Calculated properties

Calculations on H2CdO2 [P-3m1] (-1.5% uniaxial strain along [0001]) with r²SCAN+D3(BJ)-ATM yield a cell volume per atom of 9.7 Å^3/atom. When unstrained H2CdO2 (Cm) is measured, the volume is 9.85 Å³/atom (diffraction).
With DFT (PBEsol), we obtain for 27R-carborundum [#160] (uniaxial strain ∥ [11̄00]: -2.4%, transverse dimensions constant) an average nearest-neighbour interatomic distance of 1.860 angstrom, a shortest bond length from Si to its first coordination sphere of 1.859 angstrom and a distance from Si to its farthest first-shell neighbor of 1.888 angstrom.
Calculations on a 2D sheet of WSeTe with DFT (r2SCAN) (remark: doubtful) yield an E_vac − E_CBM of 4.08 eV.
Calculations on gallium aluminum antimonide (GaAlSb₂) [#115] with optB88-vdW yield a me* of 0.02 m_e.
Calculations on HfGeSi₂O₈ [#44] with DFT (PBEsol) yield a distance from Si to its farthest first-shell neighbor of 2.001 angstrom.
With DFT (PBEsol), we obtain for Pb2NbSnO6 [Pmm2] a ΔHf of -1.78 eV per atom.
Calculations on potassium gadolinium oxide (K₃GdO₃) [#12] with PBE+U yield a maximum local spin moment of 6.850 μB.
Calculations on ditantalum pentoxide (Ta₂O₅) [#59] with DFT (PBEsol) yield a calculated Eg (direct) of 2.731 eV. In the lab, Ta2O5 (Amm2) shows a band gap of 4.0 eV (powder, diffuse reflectance).
Calculations on calcium manganese oxide (Ca₃MnO₄) [#123] with r²SCAN+rVV10 (remark: not the ground state) yield a magnetic moment per atom of 0.62 μB/atom.
Calculations on CdI2-type stannic selenide ([11̄00], [0001] shear strain component = +3.6%) with TASK yield a directionally averaged hole effective mass (harmonic mean) of 0.967 m_e.
With PET-OMat-S (machine-learned potential), we obtain for intermetallic AlMoCo₆ [#123] a lowest zone-center optical phonon frequency (negative if imaginary) of 159.1 cm⁻¹.
Calculations on CaRuO3 [I4/mcm] with DFT (LDA) yield a magnetic moment per atom of 0.25 μB/atom.
With DFT (PBEsol), we obtain for TaW₃CN₃ [#156] a cell volume per atom of 10.3 Å^3/atom.
With MACE-MPA-0 (machine-learned potential), we obtain for barium zirconium niobium oxide (Ba₂ZrNbO₆) [#123] a ΔHf of -3.13 eV per atom.
Calculations on Ba2HfPbO6 [P4/mmm] with DFT (PBE) yield a me* of 0.19 m_e.
With DFT (r2SCAN), we obtain for intermetallic Au₂In₆Sn [#164] (P3m1-ordered, unlike-pair fraction 33%) a ΔHf of -0.19 eV per atom.
Calculations on Sb2AlP2As [Cm] with DFT (LDA) yield a cell volume per atom of 26.3 Å^3/atom.
Calculations on scandium gallium aluminum oxide (ScGaAl₂O₆) [#146] with DFT (PBEsol) yield a D_calc of 4.584 g/cc, an average nearest-neighbour interatomic distance of 1.901 angstrom, a lattice constant a of 4.958 angstrom, a c of 13.51 angstrom and an average Sc-site bond length (6 nearest neighbors) of 2.109 angstrom.
Calculations on intermetallic Mn₃Fe₅ [#35] (at 12 GPa) with DFT (PBEsol) yield a distance from Fe to its farthest first-shell neighbor of 2.393 angstrom and a relative volume change of -4.484 %.
With MACE-MPA-0 (machine-learned potential), we obtain for cadmium zinc oxide (CdZnO₂) [#156] a cell volume per atom of 14.6 Å^3/atom.
Calculations on lithium silver fluoride (Li₄AgF₅) [#139] with PET-MAD-S 1.6 (machine-learned potential) (remark: without LO-TO splitting) yield a highest optical phonon frequency at Γ of 622 cm⁻¹.
With PBEsol+SOC, we obtain for SiS2 [I-42d] (on the lattice of GeS2) a calculated Eg (direct) of 3.156 eV.
With GW (G0W0 from PBE), we obtain for rock-salt NaF [Fm-3m] (-2% uniaxial strain along [110]) a calculated Eg (direct) of 10.38 eV. As measured, unstrained NaF (Fm-3m) has a band gap of 11.5 eV.
Calculations on Be₃ZnO₃S [#6] with AM05 (remark: doubtful; without LO-TO splitting) yield a highest optical phonon frequency at Γ of 847 cm⁻¹.